Calculated properties

Task: estimate the r²SCAN result for RbCaSbCl6 in P312 (remark: without LO-TO splitting).
Answer: ω_max(Γ) 255 cm-1

Task: estimate the GGA-PBEsol result for tetragonal CuGaCl4 in No. 82 (ε_biax = +2% in the (001) plane) (remark: without LO-TO splitting).
Answer: ω_max(Γ) 353 cm-1

Q: What does HSE give for monoclinic Cd4Hg2Se2TeS3 in No. 5 (remark: without LO-TO splitting)?
A: The ω_max(Γ) is 268 cm-1.

Q: What does rev-vdW-DF2 give for tetragonal AsOCl in No. 129 (remark: without LO-TO splitting)?
A: The ω_max(Γ) is 514 cm-1.

Q: What does MACE-MPA-0 (machine-learned potential) give for tetragonal Mn2NiAl3 in No. 123 (remark: without LO-TO splitting)?
A: The ω_max(Γ) is 298 cm-1.

Q: What does PET-MAD-S 1.6 (machine-learned potential) give for tetragonal HfPt2Au in No. 139 (+1% biaxial strain parallel to (001), zero out-of-plane strain) (remark: without LO-TO splitting)?
A: The ω_max(Γ) is 138 cm-1.

Task: estimate the GGA-PBEsol result for matlockite-type BaFCl (strained +3.6% in shear between [001] and [110]) (remark: without LO-TO splitting).
Answer: ω_max(Γ) 283 cm-1

Task: estimate the GGA-PBEsol result for Ca2CN2BrI in Cm (remark: without LO-TO splitting).
Answer: ω_max(Γ) 2030 cm-1

Q: What does GGA-PBEsol give for orthorhombic MoCo2 in No. 63 (at 20 GPa) (remark: without LO-TO splitting)?
A: The ω_max(Γ) is 336 cm-1.

Task: estimate the r²SCAN result for tetragonal Na2ZnGeTe4 in No. 82 (remark: without LO-TO splitting).
Answer: ω_max(Γ) 226 cm-1

Task: estimate the PET-OMAD-S (machine-learned potential) result for tetragonal InHCl in No. 139 (at 2 GPa) (remark: without LO-TO splitting).
Answer: ω_max(Γ) 4041 cm-1

Q: What does MACE-MPA-0 (machine-learned potential) give for monoclinic BeHgS2 in No. 8 (remark: without LO-TO splitting)?
A: The ω_max(Γ) is 495 cm-1.

Q: What does r²SCAN give for ZnLuNO in Pmma (remark: without LO-TO splitting)?
A: The ω_max(Γ) is 551 cm-1.

Q: What does r2SCAN+D3(BJ) give for CaClI in C2/m (+3% uniaxial strain along [001]) (remark: without LO-TO splitting)?
A: The ω_max(Γ) is 238 cm-1.

Task: estimate the GGA-PBEsol result for rhombohedral Mg3Zn2S3Se2 in No. 160 (at 1 GPa) (remark: without LO-TO splitting).
Answer: ω_max(Γ) 388 cm-1

Task: estimate the rVV10 result for monoclinic In4SeS3 in No. 8 (remark: without LO-TO splitting).
Answer: ω_max(Γ) 284 cm-1

Task: estimate the GGA-PBEsol result for TaNbSi2C4 in P3m1 (-4.5% biaxial strain in the (10-10) plane, other dimensions held) (remark: without LO-TO splitting).
Answer: ω_max(Γ) 837 cm-1

Task: estimate the GGA-PBEsol result for orthorhombic WTaMo4 in No. 65 (remark: without LO-TO splitting).
Answer: ω_max(Γ) 278 cm-1

Task: estimate the r2SCAN+D3(BJ) result for tetragonal AgGaSnO4 in No. 82 (at the lattice parameters of AgScSnO4) (remark: without LO-TO splitting).
Answer: ω_max(Γ) 753 cm-1

Q: What does GGA-PBEsol give for chalcopyrite CuGaSe2 (uniaxially strained by +1.6% along [100], zero transverse strain) (remark: without LO-TO splitting)?
A: The ω_max(Γ) is 237 cm-1.
Experiment gives unstrained CuGaSe2 (chalcopyrite, I-42d) a highest zone-centre phonon of 273 cm⁻¹ (single crystal, E mode, Raman).

Task: estimate the PET-OMAD-S (machine-learned potential) result for triclinic Cd2SnPbPAs3 in No. 1 (remark: without LO-TO splitting).
Answer: ω_max(Γ) 306 cm-1

Task: estimate the PET-OMat-S (machine-learned potential) result for VIr2Zn in P4/mmm (+2% biaxial strain in the (001) plane, other dimensions held) (remark: without LO-TO splitting).
Answer: ω_max(Γ) 258 cm-1

Q: What does r²SCAN give for Mg2C in Fm-3m (+1.5% biaxial strain in the (001) plane) (remark: without LO-TO splitting)?
A: The ω_max(Γ) is 392 cm-1.

Task: estimate the GFN1-xTB (tight binding) result for r-BN (+2% biaxial strain parallel to (0001), zero out-of-plane strain) (remark: without LO-TO splitting).
Answer: ω_max(Γ) 1140 cm-1
When unstrained BN (rhombohedral, ABC stacking, R3m) is measured, the highest zone-centre phonon is 1366 cm⁻¹ (powder, Raman spectroscopy).